Calculated properties

1. Al12Sb3PAs8 in Cm: GFN1-xTB (tight binding) average volume per atom 22.4 Å^3/atom
2. Mg4GeSiO8 in P3m1: GGA-PBEsol second-order elastic constant C13 64.17 GPa, second-order elastic constant C33 333.0 GPa, second-order elastic constant C44 70.69 GPa
3. HfNi2Si2 in I4/mmm, +2.4% biaxial strain in the (001) plane, other dimensions held: GGA-PBE average distance from each atom to its closest neighbor 2.426 Å, shortest Si nearest-neighbour distance 2.293 Å, longest Si–X distance (X = first-shell neighbor) 2.340 Å
4. TaVN₂ in Imm2: r²SCAN (remark: doubtful: it includes the strain energy of another functional's geometry) formation energy per atom -1.34 eV per atom
5. MgZnSe₂ in P3m1, ε_biax = -1.6% in the (0001) plane: GGA-PBEsol out-of-plane strain normal to (0001) 1.222 %
6. CuZr in Pm3̄m: WC DOS near EF (about ±0.2 eV) 1.363 states/eV per atom, mean Fermi velocity ⟨vF⟩ 2.986 10⁵ m/s
7. Lu₄O₃Te₃ in Cm: GGA-PBE hole effective mass (harmonic mean over directions) 0.312 m_e
8. B2PN in P-4m2: GGA-PBEsol (remark: doubtful: the gap is so narrow that the bands may be inverted) effective mass of electrons 0.23 m_e
9. ScAlO₃ in R32, under uniaxial strain of +2% in the [0001] direction: GGA-PBEsol average volume per atom 10.2 Å^3/atom; vs lab value: unstrained ScAlO3 (Pnma): volume = 9.30 Å³/atom (diffraction)
10. WSTe in P6̄m2, pressurized to 3 GPa: PBE+D3(BJ) relative volume change -4.603 %
11. KLiBrI in R3m, pressurized to 1.5 GPa: GLLB-SC effective mass of electrons 0.39 m_e
12. cubic CdTe, ε_biax = +1.2% in the (001) plane: WC average volume per atom 34.2 Å^3/atom; vs lab value: unstrained CdTe (F-43m): volume = 34.01 Å³/atom (diffraction)